At the r²SCAN+SOC level, Hf6Bi2As (space group P-62m) shows an average volume per atom of 21.6 A^3/atom.

According to DFT (PBEsol), Cd3SeTe2 (space group C222) (remark: doubtful) has a c of 10.04 Å.

According to BLYP, BaScRhO6 (space group P312) (remark: doubtful: it includes the strain energy of another functional's geometry) has an enthalpy of formation of -1.90 eV atom⁻¹.

At the rVV10 level, CI3F3Si (space group C2/m) (remark: without LO-TO splitting) shows a highest Γ-point phonon frequency of 1085 cm⁻¹.

According to DFT (r2SCAN), HfAuGa (space group P-62m) (on the lattice of HfRhGa) has a density of states N(E) averaged over approximately E_F ± 0.2 eV of 0.483 states/eV per atom, a VRH shear modulus G of 53.86 GPa, a Hill-averaged Young's modulus of 148.8 GPa, a single-crystal elastic constant C11 of 295.7 GPa, a single-crystal elastic constant C12 of 181.6 GPa and a single-crystal elastic constant C13 of 191.9 GPa.

According to hybrid DFT (HSE06), N-niobium(V) oxide has an average volume per atom of 14.0 A^3/atom. In experiments on Nb2O5 (C2/c), the volume is 11.91 Å³/atom (diffraction).

At the rigid-ion Morse (force field) level, barium germanate (BaGeO3) (space group R-3m) (fixed BaSiO3 cell) shows a VRH shear modulus G of 82.99 GPa, a Hill-averaged Young's modulus of 215.8 GPa, a single-crystal elastic constant C11 of 280.6 GPa, a single-crystal elastic constant C12 of 125.2 GPa, a single-crystal elastic constant C13 of 99.95 GPa and a single-crystal elastic constant C33 of 425.1 GPa.

According to DFT (r2SCAN), Y3Pd2Hg4 (space group C2/m) has an average volume per atom of 22.5 A^3/atom.

According to MACE-MPA-0 (machine-learned potential), TbYIn2Al4 (space group P4/mmm) has an average volume per atom of 21.3 A^3/atom.

According to rev-vdW-DF2, BF2 (space group P42/mnm) (remark: doubtful: two programs disagree under rev-vdW-DF2) has a density of states N(E) averaged over approximately E_F ± 0.2 eV of 0.764 states/eV per atom.

According to GW (G0W0 from r²SCAN), CsKMg2BiSb (space group Aem2) (fixed RbKMg2BiSb cell) has a calculated smallest valence-to-conduction band gap at the same k-point of 1.702 eV.

At the DFT (r2SCAN) level, TiNi2Zn (space group P4/mmm) (remark: without LO-TO splitting) shows a highest Γ-point phonon frequency of 299 cm⁻¹.

At the DFT (PBEsol) level, LaFeSi (space group P4/nmm) shows an average volume per atom of 19.2 A^3/atom.

At the B1WC level, SbGaBr6 (space group R-3) shows a calculated band gap E_g of 2.22 eV.

At the DFT (PBEsol) level, CeBiTe (space group P4/nmm) ((100) plane strained biaxially by -1.5%) shows a spin polarization around the Fermi energy of 88.00 %, a highest spin magnetic moment among all atomic sites of 0.704 μ_B, an elastic strain energy of 3.405 meV/atom and a direction-averaged in-plane stress σ_ip (positive for tension) of -1.330 GPa.

At the SevenNet-l3i5 (machine-learned potential) level, In2NBi (space group P3m1) (remark: without LO-TO splitting) shows a highest Γ-point phonon frequency of 461 cm⁻¹.

According to DFT (PBEsol), LaSc2Si4 (space group Immm) ((001) plane strained biaxially by -1.5%) has a density of states N(E) averaged over approximately E_F ± 0.2 eV of 0.429 states/eV per atom, an elastic strain energy of 6.485 meV/atom and a direction-averaged in-plane stress σ_ip (positive for tension) of -3.660 GPa.

According to hybrid DFT (HSE06), Ni3CuIn2 (space group P3m1) (fixed Au3CuIn2 cell) (remark: doubtful: a control may not isolate what it is meant to, or may not be quite as described) has a total magnetic moment per atom of 0.22 Bohr magnetons per atom.

At the DFT (r2SCAN) level, K2BaIrO5 (space group Immm) ((001) plane strained biaxially by +0.5%) shows a unit-cell parameter a of 3.865 Å, a lattice constant b of 5.939 Å, a c of 12.55 Å, a density ρ of 5.624 g/cm3, an average distance from each atom to its closest neighbor of 2.207 Å and a shortest Ir–neighbor distance in the first coordination shell of 1.933 Å.

According to r²SCAN-L, MnGaGe (space group P4/nmm) (spins ferromagnetic) has a total magnetic moment per atom of 0.77 Bohr magnetons per atom. When MnGaGe (P4/nmm) is measured, the saturation moment per atom is 0.5533 μB (4.2 K, saturation magnetization).

According to DFT (LDA), Fe3Se4 (space group P63/m) has a density of states N(E) averaged over approximately E_F ± 0.4 eV of 0.984 states/eV per atom, a spin polarization around the Fermi energy of -30.71 % and a highest spin magnetic moment among all atomic sites of 1.447 μ_B. When Fe3Se4 (monoclinic Cr3S4 type, C2/m) is measured, the ordered moment is 2.89 μB (powder, for Fe, 4.2 K, neutron diffraction).

At the hybrid DFT (HSE06) level, Pt5AgSe (space group P4/mmm) shows an enthalpy of formation of -0.03 eV atom⁻¹.

According to sX-LDA, La2CdZnSb2O2 (space group P-4m2) has a calculated band gap E_g of 0.94 eV.

According to DFT (PBEsol), Fe2AgGa3 (space group P4/mmm) (remark: without LO-TO splitting) has a highest Γ-point phonon frequency of 251 cm⁻¹.